Calculated properties

According to PBEsol, Ti7Al (space group P4/mmm) has a mean atomic volume of 16.4 Å^3/atom.
At the r2SCAN level, Ta2NbV3 (space group R-3m) shows a mean atomic volume of 15.8 Å^3/atom.
At the r2SCAN level, LaRu2Ga2 (space group I4/mmm) shows a mean atomic volume of 18.8 Å^3/atom.
According to r2SCAN, In2AlPSb2 (space group P3m1) has a mean atomic volume of 29.9 Å^3/atom.
At the PBEsol level, Ca3Nb2O8 (space group R-3m) shows a mean atomic volume of 14.2 Å^3/atom.
According to r2SCAN, TaAu2 (space group P63/mmc) has a mean atomic volume of 17.6 Å^3/atom.
At the N12 level, K4Cu4SeS3 (space group Imm2) (+2.4% biaxial strain in the (010) plane) shows a mean atomic volume of 22.7 Å^3/atom.
At the PET-OMAD-S (machine-learned potential) level, TiIrRhGa (space group I-4m2) shows a mean atomic volume of 14.0 Å^3/atom.
According to BEEF-vdW, LaYSeS (space group Cm) has a mean atomic volume of 25.0 Å^3/atom.
According to PBEsol, W2Pt3 (space group I4/mmm) has a mean atomic volume of 15.1 Å^3/atom.
At the r²SCAN+rVV10 level, Hf2RhNiCu2Al2 (space group P-4m2) shows a mean atomic volume of 14.5 Å^3/atom.
At the PET-OMat-S (machine-learned potential) level, trilead tetraoxide (space group Pbam) shows a mean atomic volume of 17.8 Å^3/atom. Experimentally, Pb3O4 (P42/mbc) has a volume of 18.20 Å³/atom (293 K, diffraction).
At the PET-OMAD-S (machine-learned potential) level, InAl4Sb5 (space group Imm2) (+3% biaxial strain in the (001) plane) shows a mean atomic volume of 30.9 Å^3/atom.
At the PBEsol level, Ba2CoAgN (space group P4/mmm) shows a mean atomic volume of 22.8 Å^3/atom.
According to r²SCAN+SOC, Sn5Ge4Si (space group Imm2) (at 2 GPa) has a mean atomic volume of 27.4 Å^3/atom.
According to AM05, MgCd2S3 (space group P-3m1) (+4.5% biaxial strain in the (0001) plane) has a mean atomic volume of 20.1 Å^3/atom.
At the PET-OMat-S (machine-learned potential) level, LiNbSO6 (space group R3) shows a mean atomic volume of 9.9 Å^3/atom.
At the PET-MAD-S 1.6+D3(BJ) (machine-learned potential) level, silicon(IV) oxide (space group I-42d) (+3% uniaxial strain along [110]) shows a mean atomic volume of 15.0 Å^3/atom. When unstrained SiO2 (P3221) is measured, the volume is 12.55 Å³/atom (diffraction).
According to PET-OMat-S (machine-learned potential), LaYIrPd (space group F-43m) has a mean atomic volume of 22.4 Å^3/atom.
According to Stillinger-Weber (force field), CdZn2SeTe2 (space group P2) (-1.2% uniaxial strain along [010]) (remark: doubtful: it relaxed to a cell whose proportions differ from the given one's by over 8%) has a mean atomic volume of 26.5 Å^3/atom.
At the PBE0 level, KLaO2 (space group P63/mmc) shows a mean atomic volume of 18.7 Å^3/atom. In the lab, KLaO2 (R-3m) shows a volume of 18.49 Å³/atom (diffraction).
At the rMS-RPBEl level, Ti2Sn (space group P63/mmc) shows a mean atomic volume of 18.3 Å^3/atom. Experiment gives it a volume of 17.81 Å³/atom (diffraction).
According to PBEsol, Nb3Ag2 (space group Fmmm) (remark: doubtful: it relaxed to a cell whose proportions differ from the given one's by over 8%) has a mean atomic volume of 17.2 Å^3/atom.
According to r²SCAN+rVV10, Al5NAs4 (space group Imm2) has a mean atomic volume of 19.6 Å^3/atom.
At the r2SCAN level, MoSSe (space group Pnma) shows a mean atomic volume of 17.7 Å^3/atom.
At the optPBE-vdW level, MgZr2Al (space group P4/mmm) shows a mean atomic volume of 20.6 Å^3/atom.
According to PBEsol, γ'-molybdenum monocarbide has a mean atomic volume of 10.2 Å^3/atom.
At the r2SCAN level, NaAsSe2 (space group R-3m) shows a mean atomic volume of 23.0 Å^3/atom. In experiments on NaAsSe2 (Pc), the volume is 25.47 Å³/atom (100 K, diffraction).
According to LDA, zirconium disulphide (space group R-3m) has a mean atomic volume of 21.3 Å^3/atom.
According to PET-MAD-S 1.6 (machine-learned potential), calcium difluoride (space group P42/mnm) has a mean atomic volume of 15.9 Å^3/atom. When CaF2 (Fm-3m) is measured, the volume is 13.58 Å³/atom (diffraction).
At the HSE06+D3(BJ) level, In2Al4Se5S (space group Cm) shows a mean atomic volume of 24.8 Å^3/atom.
At the PBEsol level, CsLiSe (space group P4/nmm) shows a mean atomic volume of 27.9 Å^3/atom.